{"compound": "AlY₃N", "space_group": "Pm3̄m", "method": "OFR2", "volume [Å3/atom]": 21.3}
{"compound": "ordered AlP₀.₅As₀.₅", "space_group": "Pmc2₁", "system": "uniaxial strain ∥ [100]: +1.5%", "method": "PBEsol", "volume [Å3/atom]": 21.8}
{"compound": "GaZn₂Ca₃", "space_group": "P4/mmm", "system": "ε_biax = -0.5% in the (100) plane", "method": "PBEsol", "volume [Å3/atom]": 23.4}
{"compound": "AlYO₂S", "space_group": "P4mm", "method": "r2SCAN", "volume [Å3/atom]": 14.6}
{"compound": "Mn₂EuAs₂", "space_group": "P3̄m1", "method": "r2SCAN", "remark": "not the ground state; doubtful", "volume [Å3/atom]": 22.9}
{"compound": "ScTiZn4Al2", "space_group": "P4/mmm", "method": "r2SCAN+rVV10", "volume [Å3/atom]": 15.4}
{"compound": "chalcopyrite ZnGeAs2", "space_group": "I-42d", "experiment": "volume = 22.40 Å³/atom (diffraction)", "method": "PBEsol", "volume [Å3/atom]": 22.4}
{"compound": "Zn₂Hg₄S₃Se₃", "space_group": "P3m1", "method": "LDA", "volume [Å3/atom]": 24.2}
{"compound": "Sn₃BaTe₄", "space_group": "Pm3̄m", "method": "PET-OMAD-S (machine-learned potential)", "volume [Å3/atom]": 34.4}
{"compound": "Mg₂Sr₃BaSb₂As₂", "space_group": "Cm", "method": "r2SCAN", "volume [Å3/atom]": 32.7}
{"compound": "Cs₂SN₂", "space_group": "R3̄m", "method": "LDA", "volume [Å3/atom]": 25.6}
{"compound": "NiRuWNb", "space_group": "P1̄", "method": "r2SCAN+rVV10", "volume [Å3/atom]": 14.2}
{"compound": "ZnHg₅Se₂Te₄", "space_group": "P3m1", "method": "LDA", "volume [Å3/atom]": 30.9}
{"compound": "WNbSe₂Te₂", "space_group": "P3m1", "method": "rev-vdW-DF2", "volume [Å3/atom]": 24.5}
{"compound": "sodium lutetium sulfide (NaLuS₂)", "space_group": "R3̄m", "system": "ε_biax = -1.5% in the (0001) plane", "experiment": "unstrained NaLuS2 (R-3m): volume = 21.69 Å³/atom (300 K, diffraction)", "method": "PBEsol", "volume [Å3/atom]": 20.7}
{"compound": "Sn₂Zn₂As₃Sb", "space_group": "C2", "method": "HSE06", "volume [Å3/atom]": 27.0}
{"compound": "ordered ScSe₀.₅S₀.₅", "space_group": "P6₃/mmc", "method": "WC", "volume [Å3/atom]": 18.3}
{"compound": "In₅Au", "space_group": "P4/mmm", "method": "PET-OMAD-S (machine-learned potential)", "volume [Å3/atom]": 23.8}
{"compound": "zincblende zinc(II) sulfide", "space_group": "F4̄3m", "system": "ε_biax = -0.8% in the (110) plane", "experiment": "unstrained ZnS (F-43m): volume = 19.84 Å³/atom (diffraction)", "method": "HSE06", "volume [Å3/atom]": 19.7}
{"compound": "GaIn₂As₃", "space_group": "I4̄m2", "method": "PET-OMat-S (machine-learned potential)", "volume [Å3/atom]": 27.7}
{"compound": "NaBiTi2O6", "space_group": "Imm2", "method": "SCAN+rVV10", "volume [Å3/atom]": 11.4}
{"compound": "Al₂PtNi", "space_group": "Fm3̄m", "method": "rSCAN", "volume [Å3/atom]": 13.2}
{"compound": "Zr₃Nb", "space_group": "Pmm2", "method": "PBEsol", "volume [Å3/atom]": 20.9}
{"compound": "SiGe₄C", "space_group": "P3m1", "method": "PET-MAD-S 1.6 (machine-learned potential)", "volume [Å3/atom]": 18.7}
{"compound": "NbHf₂C₃", "space_group": "P3̄m1", "system": "uniaxial strain ∥ [0001]: +0.8%", "method": "HSE06", "volume [Å3/atom]": 12.0}
{"compound": "InMg₂AgO₄", "space_group": "I4̄2m", "method": "SCAN+rVV10", "volume [Å3/atom]": 13.6}
{"compound": "potassium tantalum oxide (KTaO₃)", "space_group": "R3̄", "experiment": "KTaO3 (Pm-3m): volume = 12.69 Å³/atom (298 K, diffraction)", "method": "PBEsol", "volume [Å3/atom]": 15.1}
{"compound": "CrSc₂N₃", "space_group": "I4/mmm", "method": "r2SCAN", "remark": "not the ground state", "volume [Å3/atom]": 10.6}
{"compound": "BaAg2SnS2Te2", "space_group": "C2", "method": "LDA", "volume [Å3/atom]": 27.1}
{"compound": "TiAuAl", "space_group": "P63/mmc", "method": "EAM (force field)", "remark": "doubtful: it relaxed to a cell whose proportions differ from the given one's by over 8%", "volume [Å3/atom]": 17.9}
{"compound": "Pt₂Rb₃KH₄", "space_group": "P4̄m2", "method": "PET-MAD-S 1.6 (machine-learned potential)", "volume [Å3/atom]": 25.4}
{"compound": "CuVTi₂", "space_group": "P4₂/mmc", "method": "PBEsol", "volume [Å3/atom]": 14.0}